Computed values

When HI2Y (space group P6_3/mmc) is calculated with HSE06+D3(BJ), the calculated electronic band gap is 3.54 eV. When the indium antimonide In7Sb2 (space group P-31m) is calculated with vdW-DF-cx, the enthalpy of formation is 0.04 eV atom⁻¹. We ran SG4 on the Y-Ag-Ni compound YAgNi (space group Imma) and found that its mean atomic volume is 17.7 A^3/atom. We ran GAM on the sodium indium hydride NaInH4 (space group Cmcm) (remark: doubtful: it relaxed to a cell whose proportions differ from the given one's by over 8%) and found that its enthalpy of formation is 0.10 eV atom⁻¹. We ran DFT-PBEsol on the Nb-Ni-Co compound NbNiCo4 (space group F-43m) (using the NbIrCo4 cell parameters) and found that its density of states within about 0.2 eV of the Fermi energy is 1.750 states/eV per atom, its spin polarization near the Fermi level is -67.55 % and its maximum local spin moment is 1.150 Bohr magnetons. When GeO8Zr3 (space group P-43m) is calculated with DFT (LDA), the mean atomic volume is 10.5 A^3/atom. As measured, GeO8Zr3 (I-42m) has a volume of 10.91 Å³/atom (diffraction). When Mg2SeTe (space group P4/mmm) is calculated with DFT-r2SCAN, the enthalpy of formation is -1.17 eV atom⁻¹. We ran r²SCAN+SOC on YB2 (space group Cmcm) and found that its mean atomic volume is 14.0 A^3/atom. When YB2 (P6/mmm) is measured, the volume is 12.12 Å³/atom (diffraction). We ran PET-MAD-S 1.6 (machine-learned potential) on MgSSe2Zn2 (space group Cm) and found that its G_VRH is 26.12 GPa, its Young's modulus E in the Hill approximation is 68.40 GPa, its ν (Hill average) is 0.309, its aggregate compressional wave velocity V_P is 4.742 km/s, its v_t (polycrystal) is 2.492 km/s and its Debye temperature from elastic constants is 293.0 K. When Sb2S2Te (space group R-3m) (-0.75% biaxial strain in the (0001) plane) is calculated with optB86b-vdW, the energy difference ΔE with respect to the unstrained lattice is 0.866 meV/atom and the ⟨σ_∥⟩ (tension positive) is -0.668 GPa. When the Cr-Mn-Ni compound CrMn2Ni (space group Fm-3m) is calculated with MEAM (force field), the lowest zone-centre optic mode frequency (negative when imaginary) is 160.3 cm⁻¹. We ran DFT-PBEsol on the Pd-Pt-Ag compound Pd2PtAg (space group P4/mmm) (remark: without LO-TO splitting) and found that its ω_max(Γ) is 205 cm⁻¹. When MoN2 (space group P63/mmc) (+2.4% uniaxial strain along [11-20]) is calculated with DFT-PBEsol, the mean atomic volume is 9.4 A^3/atom. When the cadmium indium tin oxide CdIn2SnO6 (space group R3) is calculated with DFT (LDA), the calculated electronic band gap is 0.91 eV. We ran DFT-PBEsol on ScSbO4 (space group P21/c) and found that its lowest zone-centre optic mode frequency (negative when imaginary) is 112.9 cm⁻¹, its relative permittivity ε_r (electronic contribution, averaged over directions) is 4.646 and its n_∞ (orientational average) is 2.155. When the barium calcium magnesium telluride BaCaMgTe3 (space group Cmcm) is calculated with vdW-DF3-opt2, the enthalpy of formation is -1.46 eV atom⁻¹. When the Au-Sn-Bi compound AuSnBi (space group P3m1) is calculated with DFT-PBEsol, the bulk elastic modulus is 55 GPa. We ran DFT-HSE06 on the calcium cadmium zinc telluride CaCd2Zn2Te5 (space group R3m) (+1.5% [0001] uniaxial strain) and found that its unit-cell parameter a is 4.533 Å, its unit-cell parameter c is 58.22 Å, its density is 4.971 g/cm³, its average nearest-neighbor distance is 2.765 Å, its smallest first-neighbour distance of calcium is 2.980 Å and its distance from calcium to the furthest atom in its first coordination sphere is 3.146 Å. We ran r²SCAN+D3(BJ) on AtCl3 (space group Cmc2_1) and found that its lowest zone-centre optic mode frequency (negative when imaginary) is 30.31 cm⁻¹. We ran EAM (force field) on CoCuAu8 (space group Cmmm) (remark: not the ground state) and found that its mean atomic volume is 15.9 A^3/atom. We ran DFT-HSE06 on Ca3F2Si (space group Cmcm) and found that its mean atomic volume is 21.6 A^3/atom. When the indium gallium antimonide InGa5Sb6 (space group R3) (biaxially strained by -2% in the (0001) plane) is calculated with evGW@r²SCAN, the calculated electronic band gap is 0.81 eV. When YCuNiGe2 (space group I-4m2) is calculated with DFT-PBEsol, the resistivity–mean free path product in the basal plane is 15.28 10⁻¹⁶ Ω m², the ρλ product along [001] is 8.439 10⁻¹⁶ Ω m², the ν (Hill average) is 0.302, the aggregate compressional wave velocity V_P is 5.179 km/s, the v_t (polycrystal) is 2.758 km/s and the Debye temperature from elastic constants is 364.5 K. We ran HSEsol on the zinc tin arsenide ZnSnAs2 (space group P-4m2) (using the ZnSnP2 cell parameters) and found that its calculated electronic band gap is 0.84 eV. Measurements on unstrained ZnSnAs2 (I-42d) find a band gap of 0.7 eV (polycrystal, thermal gap from Arrhenius slope of high-temperature conductivity). We ran r²SCAN+D3(BJ) on the aluminum zirconium nitride Al2ZrN2 (space group C2/m) and found that its calculated electronic band gap is 0.00 eV. When the magnesium cadmium beryllium sulfide MgCd2BeS4 (space group Pm) is calculated with DFT-PBEsol, the enthalpy of formation is -0.89 eV atom⁻¹. When the magnesium hafnium nitride MgHf2N (space group C2/m) is calculated with DFT-HSE06, the mean atomic volume is 17.2 A^3/atom. We ran DFT-HSE06 on the Sc-Nb-Mo-Ga compound ScNbMoGa (space group P4mm) (biaxially strained by -0.5% in the (110) plane) and found that its mean atomic volume is 17.5 A^3/atom. When the potassium aluminum sulfide KAlS2 (space group I-4m2) is calculated with DSH, the calculated lowest direct band-gap energy E_dir is 4.906 eV. We ran DFT-r2SCAN on the sodium scandium sulfide NaScS2 (space group R3m) (using the NaAlS2 cell parameters) and found that its calculated electronic band gap is 1.60 eV. We ran WC on Bi2O2Se (space group I4/mmm) (biaxially strained by +3% in the (100) plane) and found that its energy difference ΔE with respect to the unstrained lattice is 13.47 meV/atom and its ⟨σ_∥⟩ (tension positive) is 4.028 GPa. We ran DFT (LDA) on the calcium lead sulfide Ca3PbS4 (space group P4/mmm) and found that its v_t (polycrystal) is 3.135 km/s and its Debye temperature from elastic constants is 365.9 K.